orthorhombic LiPbCl₃ (space group Pnma, No. 62)
functional: r2SCAN meta-GGA
volume: 22.8 Å³/atom

AuInSe2 (space group I-42m)
functional: HSE06 hybrid DFT
volume: 29.8 Å³/atom

tetragonal Ruddlesden-Popper Sr₃Hf₂O₇
functional: r2SCAN meta-GGA
volume: 14.7 Å³/atom

tetragonal MgMnTe₂ (space group I4̄2d, No. 122)
functional: r2SCAN meta-GGA
volume: 32.6 Å³/atom

monoclinic MnNi₃Ge₂ (space group P2₁/m, No. 11)
functional: r2SCAN meta-GGA
volume: 12.6 Å³/atom

tetragonal Nb₅Pd₄P₄ (space group I4/m, No. 87)
functional: DFT (PBEsol)
volume: 14.7 Å³/atom
expt.: volume 14.86 Å³/atom (295 K, diffraction)

tetragonal CdBeO₂ (space group I4̄2d, No. 122)
functional: r2SCAN meta-GGA
volume: 10.3 Å³/atom

cubic Ba₂CaSeO₆ (space group Fm3̄m, No. 225)
functional: r2SCAN meta-GGA
volume: 13.8 Å³/atom

rhombohedral Al₂(SeO₄)₃ (space group R3̄, No. 148)
functional: r2SCAN meta-GGA
volume: 13.1 Å³/atom

cubic Fe₆Ga₂B (space group Fm3̄m, No. 225)
functional: r2SCAN meta-GGA
volume: 11.8 Å³/atom

orthorhombic BaAg₂Te₂ (space group Pnma, No. 62)
functional: r2SCAN+rVV10
volume: 29.7 Å³/atom

orthorhombic Nb₆Mo₅Rh (space group Immm, No. 71)
functional: r2SCAN meta-GGA
volume: 16.5 Å³/atom

Au2RuSn (space group P4/mmm)
functional: r2SCAN meta-GGA
volume: 17.1 Å³/atom

orthorhombic Ra₂Cu₂O₅ (space group Pna2₁, No. 33)
functional: r2SCAN+U+rVV10
volume: 17.2 Å³/atom

VSbO5 (space group C2/c)
functional: r2SCAN+U
volume: 14.4 Å³/atom

orthorhombic SrLaIn (space group Pnma, No. 62), no spin
functional: r2SCAN meta-GGA
volume: 35.0 Å³/atom

cubic Ba₂MnTeO₆ (space group Fm3̄m, No. 225)
functional: HSE06 hybrid DFT
volume: 13.9 Å³/atom
expt.: volume 13.84 Å³/atom (100 K, diffraction)

tetragonal Co₂Al (space group P4/mmm, No. 123)
functional: r2SCAN meta-GGA
volume: 11.4 Å³/atom

Fe7Co (space group Im-3m)
functional: r2SCAN meta-GGA
volume: 11.5 Å³/atom

orthorhombic Sr₂Fe(CN)₂ (space group Ibam, No. 72)
functional: r2SCAN meta-GGA
volume: 14.3 Å³/atom

CuZnW2O8 (space group P1)
functional: r2SCAN+U
volume: 11.1 Å³/atom

Sc3In5TaO14 (space group P321)
functional: r2SCAN meta-GGA
volume: 13.1 Å³/atom

hexagonal V₅As₃ (space group P6₃/mcm, No. 193)
functional: r2SCAN meta-GGA
volume: 14.3 Å³/atom

clinocervantite (SbO₂)
functional: r2SCANh
volume: 12.8 Å³/atom
expt.: volume 12.66 Å³/atom (diffraction)